First-principles data

Q: What does DFT-r2SCAN give for the trigonal Ga3Sc9O2(10-11) surface [P-3m1] (remark: on the Sc3O side of (10−11), with the saddle 0.13 eV below the gas)?
A: The dissociative adsorption barrier of gas-phase H2 (r2SCAN) is 0 eV.

Task: estimate the r²SCAN+U result for the monoclinic TiFeO3(010) surface [Cc].
Answer: energy of adsorption of NH3 at a metal or metalloid ion site -1.52 eV

Task: estimate the the study of a defect (r²SCAN, against HSE06's band edges) result for a Se_N center in pyrite-type SiN2.
Answer: defect formation energy E_f (EF at midgap, most favorable chemical potentials) 8.38 eV

Q: What does DFT-r2SCAN give for K3GaO3 [C2/m]?
A: The heat of formation is -1.78 eV per atom.

Task: estimate the r²SCAN+rVV10, against HSE06's band edges result for a P_S center in monoclinic Cd2HgS3 [Cc].
Answer: donor ionization energy 0.95 eV, defect acceptor level above the valence band edge 0.58 eV and depth of the deepest CTL from the closest band edge 0.58 eV

Task: estimate the r²SCAN+rVV10 result for trigonal Co2Fe7 [P-3m1].
Answer: largest atom-resolved magnetic moment 2.87 μ_B, saturation magnetization 2.51 T, unsigned degree of spin polarisation at EF 19 % and FM stabilisation energy against the most favourable competing order 151 meV per magnetic atom

Q: What does HSE06+D3 give for trigonal Nd2TeS2 [P-3m1]?
A: The average volume per atom is 27.6 A^3/atom.
As measured, Nd2TeS2 (P-3m1) has a volume of 28.33 Å³/atom (diffraction).

Q: What does DFT (LDA) give for rhombohedral Zr2AsTe2 [R-3m]?
A: The K0 is 54 GPa.

Q: What does r²SCAN+rVV10 give for cation-ordered wurtzite WZn3N4?
A: The heat of formation is -0.45 eV per atom.

Task: estimate the the study of a defect (r²SCAN, against HSE06's band edges) result for a Cr_Mo center in hexagonal Mo3Zn2O8 [P63mc].
Answer: defect formation energy E_f (EF at midgap, most favorable chemical potentials) 1.06 eV

Q: What does r²SCAN+rVV10 give for hexagonal OsZrP [P-62m]?
A: The specific surface energy of the easiest face in its most favourable termination is 1.57 J/m² and the work function Φ for the most stable facet and termination is 4.23 eV.

Q: What does DFT-r2SCAN give for the monoclinic WSi15C16(010) surface [Cm]?
A: The γ_surf is 2.53 J/m².

Task: estimate the DFT-r2SCAN result for the (010) surface of MgCoAl2 [Cmcm].
Answer: molecular NH3 adsorption energy (DFT, r2SCAN) -0.96 eV

Task: estimate the r²SCANh result for a neutral v_O center in rutile GeO2 [P42/mnm].
Answer: vacancy-induced change in total magnetic moment 0.00 μ_B

Task: estimate the the study of a defect (r²SCAN, against HSE06's band edges, with one trapped carrier's self-interaction removed) result for interstitial Al in La3Al5O12 [Ia-3d].
Answer: defect formation energy E_f (EF at midgap, most favorable chemical potentials) -0.84 eV and interstitial formation energy at mid-gap (elemental reference) -0.94 eV

Task: estimate the r²SCAN+rVV10 result for Ca4RhSn [C2/c].
Answer: elongation of the crystal's equilibrium form 1.08, flatness of the equilibrium crystal shape 1.15, percentage area of the main crystallographic form in the equilibrium habit 29 %, mean specific surface energy of the Wulff polyhedron 0.70 J/m², formation energy E_f of 5 nm NPs -0.343 eV per atom and sphericity of the equilibrium crystal shape 0.93